rock-salt LaN (Fm-3m) by SevenNet-l3i5 (machine-learned potential) => volume per atom 18.7 Å^3/atom; vs measured: volume = 18.50 Å³/atom (diffraction)
tetragonal Ag2AlGaSe4 (No. 82) by PBEsol+D3(BJ) => B0 67 GPa
monoclinic Sc2GeHfO7 (No. 8), ε_biax = -1% in the (001) plane by DFT-r2SCAN => computed band gap 5.02 eV
rhombohedral CdSnSb2 (No. 160) by DFT-PBE => enthalpy of formation -0.02 eV/atom
orthorhombic ScVBC (No. 59) by DFT-PBE => enthalpy of formation -0.49 eV/atom
c-BN, ε_biax = +2% in the (001) plane by GW (G0W0 from LDA) => computed smallest direct gap 10.47 eV; vs measured: BN (hexagonal layered, P63/mmc): smallest direct gap = 6.36 eV (film, 300 K, photocurrent excitation spectroscopy)
tetragonal TaVRu2 (No. 123), ε_biax = -0.75% in the (001) plane by DFT-r2SCAN => volume per atom 14.5 Å^3/atom
triclinic SnGe2SiO8 (No. 2), (001) plane strained biaxially by +2%, remaining dimensions unchanged by vdW-DF-C09 => computed band gap 1.15 eV
orthorhombic InGa3P3Sb (No. 25) by DFT-PBE => unit cell dimension a 4.062 Å, lattice parameter b 8.250 Å, unit-cell edge length c 5.768 Å, density 4.627 g/cc, mean nearest-neighbour distance 2.455 Å
orthorhombic LaSbN2I2 (No. 25) by PBE+D3(BJ) (remark: doubtful: the average over energy may be far from the value at the Fermi level itself, and can even change the other way) => DOS within ~0.2 eV of EF 0.289 states/eV per atom
Sr2AlBiO6 (P4/mmm) by DFT-PBEsol => enthalpy of formation -2.28 eV/atom
wurtzite AlN (P63mc) by PBE+D3(BJ) => B0 196 GPa; vs measured: bulk modulus = 201 GPa (ceramic, hot pressed, 1% porosity)
monoclinic TiSiO4 (No. 5), ε_biax = +2% in the (010) plane by DFT-PBEsol => volume per atom 15.6 Å^3/atom
trigonal HfMoS2Te2 (No. 156), (0001) plane strained biaxially by +1.6%, remaining dimensions unchanged by DFT-PBEsol => DOS within ~0.2 eV of EF 0.378 states/eV per atom
HfZrTi2Se8 (C222), -1.5% biaxial strain in the (010) plane by DFT-r2SCAN => strain energy per atom 7.027 meV per atom, mean biaxial stress (tension positive) -2.963 GPa
trigonal Cd3SSeTe (No. 156), ε_biax = +1.5% in the (0001) plane by Stillinger-Weber (force field) => strain energy per atom 3.896 meV per atom, mean biaxial stress (tension positive) 1.446 GPa